Computed values

Crystal & Symmetry & Case & Theory & Remark & Result & experiment \\
\hline
In7PAs4Sb2 & R3m & - & GAM & doubtful: it includes the strain energy of another functional's geometry & formation energy -0.03 eV/atom & - \\
CdCu4S5 (cadmium copper sulfide) & I-4 & - & optB86b-vdW & - & density of states within about 0.2 eV of the Fermi level 0.737 states/eV per atom & - \\
Hf2ZrTiSi4 (hafnium zirconium titanium silicide) & Pm & uniaxially strained by -4.5% along [100] & r²SCAN & - & longest distance from Zr to its first shell of neighbours 2.857 Å; mean transverse strain 1.193 % & - \\
MnPtCu2 intermetallic & P4/mmm & under an applied pressure of 5 GPa & vdW-DF & - & magnetic moment 1.15 μB/atom & - \\
Ga3Sc5N7P & P3m1 & - & LAK & - & hole mass (harmonic mean over directions) 3.275 m_e & - \\
C6H6Cl6FeO9Ru2 & P-1 & under an applied pressure of 0.5 GPa & TASK & - & magnetic moment 0.13 μB/atom & - \\
Cu2ZnIn2Se5 (copper zinc indium selenide) & Cm & - & PBEsol & - & volume 23.7 Å³/atom & - \\
Kr (krypton) & R-3m & - & HSE06+D3 & - & density 2.498 g/cm³; lattice constant a 4.287 Å & Kr (fcc, Fm-3m): density 3.09 g/cm³ \\
Zr2ScRh3 intermetallic & Immm & keeping the Zr2TiRh3 lattice & BEEF-vdW & - & density of states within about 0.2 eV of the Fermi level 0.624 states/eV per atom & - \\
CoPt6In intermetallic & P4/mmm & under biaxial strain of -1% in the (001) plane & PBEsol & not the ground state & strain normal to the (001) plane 1.292 % & - \\
C5H3Br2N & Fmm2 & - & HSE06+D3(BJ) & - & lowest optical phonon at the zone centre (negative if imaginary) 29.46 cm⁻¹ & - \\
Ag2AuCu5 intermetallic & Immm & - & r²SCAN & - & volume 13.7 Å³/atom & - \\
PdNi3Au3In5 & P3m1 & - & r²SCAN & - & formation energy -0.12 eV/atom & - \\
Mn2FeCo intermetallic & Amm2 & under biaxial strain of -0.5% in the (001) plane & r²SCAN & - & volume 10.1 Å³/atom & - \\
HgZn6Te7 & I-4m2 & - & Stillinger-Weber (force field) & - & elastic constant C44 21.21 GPa; Poisson's ratio (Hill average) 0.332; longitudinal speed of sound in a polycrystal 3.512 km/s; transverse speed of sound in a polycrystal 1.762 km/s; elastic Debye temperature 191.3 K & - \\
La3NbO7 (lanthanum niobium oxide) & Pnma & - & r²SCAN & - & formation energy -3.58 eV/atom & - \\
MgSn3O4 (magnesium tin oxide) & P4mm & under an applied pressure of 0.5 GPa & rev-vdW-DF2 & - & volume 17.5 Å³/atom & - \\
Pt7Si (platinum silicide) & Fm-3m & - & PBEsol & - & volume 14.8 Å³/atom & - \\
Si6CSn4Ge & P1 & under biaxial strain of -0.5% in the (010) plane & HSE06 & - & theoretical smallest direct gap 0.351 eV & - \\
Fe5Ni4Si3 & C2/m & - & HSE06 & doubtful: it includes the strain energy of another functional's geometry & formation energy -0.19 eV/atom & - \\
V4CrFe3 intermetallic & P4/mmm & - & PBEsol & - & density of states within about 0.2 eV of the Fermi level 1.084 states/eV per atom; spin polarisation near the Fermi level 50.25 %; largest spin moment on one atom 0.874 μB & - \\
PbSn4Se5 (lead tin selenide) & I4/m & - & LDA & - & theoretical band gap 0.00 eV & - \\
C9H5N & P-1 & under an applied pressure of 1 GPa & PET-OMat-S+D3(BJ) (machine-learned potential) & - & volume 10.2 Å³/atom & C9H5N (P-1) at ambient pressure: volume 11.28 Å³/atom (120 K, diffraction) \\
In5AlN3As3 & P3m1 & strained +3% in shear between [0001] and [11-20] & PBEsol & - & density of states within about 0.4 eV of the Fermi level 0.112 states/eV per atom; energy relative to the unstrained cell 1.372 meV/atom; shear stress 0.720 GPa & - \\